Computed values

marcasite-type OsP2 [Pnnm] | BLYP | cell volume per atom 15.8 Å³/atom [lab value: volume 14.64 Å³/atom (diffraction)]
Ni2VGa [Fm-3m] | rVV10 | cell volume per atom 12.4 Å³/atom [lab value: volume 12.23 Å³/atom (diffraction)]
sulvanite Cu3VS4 | rev-vdW-DF2 | cell volume per atom 19.3 Å³/atom [lab value: volume 19.59 Å³/atom (diffraction)]
Ga2SnGeS6 [Fdd2] | r²SCAN0 | cell volume per atom 24.2 Å³/atom [lab value: volume 23.79 Å³/atom (298 K, diffraction)]
K2FeGe3Se8 [P21] | B3LYP (remark: it relaxed far from the starting structure) | cell volume per atom 33.7 Å³/atom [lab value: volume 28.22 Å³/atom (153 K, diffraction)]
ThSi2-type barium digermanide | r²SCAN+rVV10 | cell volume per atom 27.7 Å³/atom [lab value: volume 27.76 Å³/atom (diffraction)]
ferroelectric tin thiohypodiphosphate | OFR2 | cell volume per atom 23.2 Å³/atom [lab value: volume 22.86 Å³/atom (diffraction)]
antifluorite Rb2O [Fm-3m] | HSE06 | cell volume per atom 25.9 Å³/atom [lab value: volume 25.52 Å³/atom (diffraction)]
copper(I) fluoride [No. 216] | PET-MAD (a learned potential that was trained on r²SCAN), at its own relaxed structure and not DFT's | cell volume per atom 13.6 Å³/atom
manganese aluminate spinel | HSEsol | cell volume per atom 9.6 Å³/atom
cubic Laves phase TaCo2 | r²SCAN+D4 | cell volume per atom 12.8 Å³/atom [lab value: volume 12.59 Å³/atom (diffraction)]
L12 LuPt3 | r2SCAN | cell volume per atom 16.6 Å³/atom [lab value: volume 16.33 Å³/atom (diffraction)]
chiolite Na5Al3F14 | B3LYP | cell volume per atom 11.9 Å³/atom [lab value: volume 11.63 Å³/atom (diffraction)]
δ-erbium(III) sulfide [No. 11] | LAK | cell volume per atom 23.8 Å³/atom [lab value: volume 22.95 Å³/atom (diffraction)]
bismuth telluroiodide [No. 156] | OFR2 | cell volume per atom 38.2 Å³/atom
FeV2O4 [No. 227] | PBE+D3 (remark: D3 may have made this false) | cell volume per atom 10.4 Å³/atom [lab value: volume 10.79 Å³/atom (diffraction)]